PET-OMAD-S (machine-learned potential) gives AlB2-type LuB2 [P6/mmm] a shear modulus (VRH average) of 135.2 GPa, a VRH-averaged elastic modulus E of 323.6 GPa, a stiffness matrix element C11 of 406.8 GPa, a stiffness matrix element C12 of 51.60 GPa, a stiffness matrix element C13 of 122.9 GPa and a stiffness matrix element C33 of 224.5 GPa.
PBEsol predicts that magnesium telluride [F-43m, no. 216] has an a-axis length of 6.441 Å, a density of 3.776 g/cc, a mean nearest-neighbour (NN) spacing of 2.789 Å and a mean interatomic distance between magnesium and its 4 nearest neighbouring atoms of 2.789 Å. In experiments on it, a = 6.42 Å (zincblende). In experiments on MgTe (wurtzite, P63mc), the density is 3.85 g/cm³.
PBEsol predicts that delafossite copper aluminum oxide [R-3m, no. 166] has a density of 5.124 g/cc, a mean nearest-neighbour (NN) spacing of 1.869 Å and a mean interatomic distance between aluminum and its 6 nearest neighbouring atoms of 1.908 Å. When CuAlO2 (R-3m) is measured, the density is 5.104 g/cm³ (rhombohedral, X-ray).
GLLB-SC predicts that anatase titanium dioxide has a calculated electronic band gap of 4.29 eV. In experiments on it, the band gap is 3.2 eV (anatase).
EAM (force field) predicts that NiCuAl [P3m1] (remark: doubtful: it relaxed to a cell whose proportions differ from the given one's by over 8%) has a cell volume per atom of 13.1 Å³/atom.
LDA (VWN) gives WC-type niobium nitride ((11-20) in-plane biaxial strain of +1%) a DOS within ~0.2 eV of EF of 0.116 states/eV per atom.
PET-MAD-S 1.6 (machine-learned potential) predicts that the vanadium tungsten carbide VWC [I-4m2, no. 119] has an enthalpy of formation of -0.24 eV/atom.
PBE predicts that Pb2TeS [P4/mmm, no. 123] has a calculated electronic band gap of 0.00 eV.
LDA gives Ga2BAs2Sb [I-4m2, no. 119] (remark: doubtful: it includes the strain energy of another functional's geometry) an enthalpy of formation of 0.08 eV/atom.
r2SCAN gives fluorite-type PtGa2 [Fm-3m] (+2% biaxial strain in the (110) plane) a cell volume per atom of 17.6 Å³/atom. In experiments on unstrained PtGa2 (Fm-3m), the volume is 17.21 Å³/atom (diffraction).
PET-MAD-S 1.6+D3(BJ) (machine-learned potential) predicts that rock-salt SrS [Fm-3m] (+1.2% uniaxial strain along [111]) has a cell volume per atom of 27.3 Å³/atom. When unstrained SrS (Fm-3m) is measured, the volume is 27.14 Å³/atom (diffraction).
MACE-MPA-0 (machine-learned potential) gives MgCu2 Laves phase a cell volume per atom of 14.6 Å³/atom. Experimentally, it has a volume of 14.42 Å³/atom (diffraction).